Computed values

According to r2SCAN, Na2CuSbS4 (I-42m) has a theoretical minimum direct band gap of 1.09 eV.
According to HSE06, CaZr(BO3)2 (R-3c, no. 167) has a theoretical minimum direct band gap of 6.33 eV.
According to HSE06, Bi3IBr (C2/m, no. 12) has a theoretical minimum direct band gap of 0.95 eV.
According to HSE06, TlAl3(BO3)4 (R32, no. 155) has a theoretical minimum direct band gap of 3.40 eV.
In experiments on RbGeCl3 (P21/m), the optical gap is 3.9 eV (powder, UV-visible absorption edge). At the HSE06 level, RbGeCl3 (P21/m, no. 11) shows a theoretical minimum direct band gap of 4.72 eV, a mass per unit volume of 2.64 g/cc and a decomposition energy ΔE_d (compound minus competing phases) of -56 meV atom⁻¹.
At the HSE06 level, BPN2 (Pmn21, no. 31) shows a theoretical minimum direct band gap of 3.31 eV, a mass per unit volume of 3.17 g/cc and a decomposition energy ΔE_d (compound minus competing phases) of 213 meV atom⁻¹.
At the r²SCAN+rVV10 level, CaBi2Se4 (I-4m2, no. 119) shows a theoretical minimum direct band gap of 0.57 eV.
At the HSE06 level, Na2Ca(CO3)2 (R-3, no. 148) shows a theoretical minimum direct band gap of 6.92 eV.
In the lab, Cu2ZnGeS4 (I-4) shows a band gap of 2.25 eV (single crystal, spectroscopic ellipsometry at room temperature). According to HSE06, kesterite-type Cu2ZnGeS4 has a theoretical minimum direct band gap of 1.95 eV.
At the r2SCAN level, Na2Mg2Br3Cl3 (R3, no. 146) shows a theoretical minimum direct band gap of 4.72 eV.
At the HSE06 level, SrMnZnAs2 (P3m1) shows a theoretical minimum direct band gap of 1.30 eV.
In experiments on Ga0.5Al1.5O3 (alloy, R-3c), the band gap is 7.88 eV (film, XPS energy-loss onset). According to r2SCAN, ordered Ga0.5Al1.5O3 (Pna21, no. 33) has a theoretical minimum direct band gap of 5.07 eV.
According to r2SCAN, KZn4AsP2 (R3m, no. 160) has a theoretical minimum direct band gap of 0.43 eV.
According to r²SCAN+rVV10, KMgCl3 (P4/mbm) has a theoretical minimum direct band gap of 5.85 eV.
At the r²SCAN+D4 level, HgZrO3 (C2/m, no. 12) shows a theoretical minimum direct band gap of 3.14 eV.
At the HSE06 level, SrMg5Sb2As2 (P-3m1, no. 164) shows a theoretical minimum direct band gap of 1.85 eV.